| Crystal | Space group | System | Theory | Result | experiment |
|---|---|---|---|---|---|
| W2XeS4 | No. 187 | - | r2SCAN+rVV10 | ΔEf -0.77 eV atom⁻¹ | - |
| Hf2BCl2 | R-3m | - | r2SCAN+rVV10 | crystallographic density Dx 7.85 g cm⁻³; energy relative to competing phases -82 meV/atom; cohesive energy Ec 6.08 eV atom⁻¹; DOS at the Fermi level 0.20 per eV per atom | - |
| BaCd2Pb2 | No. 139 | wavelength: 532, thickness: 10 | DFT-PBEsol | C* (CIE L*C*h) 5; solar absorptance αs (flat surface) 36 %; visible light transmittance of a film 10 nm thick 26 %; bandwidth of hyperbolic dispersion 0.00 eV; reflectivity difference ΔR between polarisations at λ = 532 nm 8 points | - |
| TlBO2 | P21 | - | DFT-r2SCAN | ε∞ 3.80 | - |
| Sn(SeO3)2 | P-3 | - | DFT-HSE06 | calculated VBM–CBM gap 4.39 eV | - |
| ThBeAlSi2 | No. 156 | - | DFT-r2SCAN | cell volume per atom 19.7 Å³ per atom | - |
| CdSn2Br6 | No. 12 | - | DFT-HSE06 | calculated VBM–CBM gap 3.23 eV | - |
| LaBiSb2O8 | No. 5 | - | DFT-r2SCAN | static dielectric constant 17.9 | - |
| KSn2Cl5 | I4/mcm | - | DFT-HSE06 | calculated lowest direct bandgap 3.84 eV | - |
| InGaS3 | No. 160 | - | r2SCAN+rVV10 | cell volume per atom 22.0 Å³ per atom | - |
| ThPt2Be2 | No. 139 | - | linear response in PBEsol | electron-phonon coupling parameter λel-ph 0.42 | - |
| CaBeAl3 | No. 107 | - | DFT-r2SCAN | calculated VBM–CBM gap 0.00 eV | - |
| stishovite (SiO2) | P42/mnm | - | DFT-r2SCAN | cell volume per atom 7.8 Å³ per atom | volume = 7.75 Å³/atom (diffraction) |
| YbIn2Te4 | No. 66 | - | r2SCAN+rVV10 | cell volume per atom 33.2 Å³ per atom | - |
| K2Na2Se3S3 | No. 4 | - | r2SCAN+rVV10 | magnetization M 0.00 Bohr magnetons per atom | - |
| chalcopyrite copper indium ditelluride | - | - | DFT-r2SCAN | magnetization M 0.00 Bohr magnetons per atom | - |
| TlTaS2 | No. 194 | - | DFT-PBEsol | ΔEf -0.94 eV atom⁻¹ | - |
| ZnTi(BO3)2 | R-3 | - | r2SCAN+rVV10 | static dielectric constant 17.5 | - |
| ZnSc2O4 | No. 160 | - | DFT-r2SCAN | ΔEf -3.10 eV atom⁻¹ | - |
| CsNaB2Se6 | No. 1 | - | r2SCAN+rVV10 | calculated VBM–CBM gap 1.74 eV | - |
| Mg2SnSiP4 | No. 82 | - | DFT-HSE06 | calculated lowest direct bandgap 2.34 eV | - |
| BaGa3Ge | I4mm | - | DFT-r2SCAN | crystallographic density Dx 6.14 g cm⁻³; energy relative to competing phases 38 meV/atom; cohesive energy Ec 3.35 eV atom⁻¹; DOS at the Fermi level 0.20 per eV per atom | - |
| Cs2AgPbCl5 | No. 46 | - | DFT-r2SCAN | r2SCAN high-frequency relative permittivity 3.10 | - |
| CoMnF4 | No. 123 | - | r2SCAN+U | crystallographic density Dx 4.82 g cm⁻³; energy relative to competing phases 39 meV/atom | - |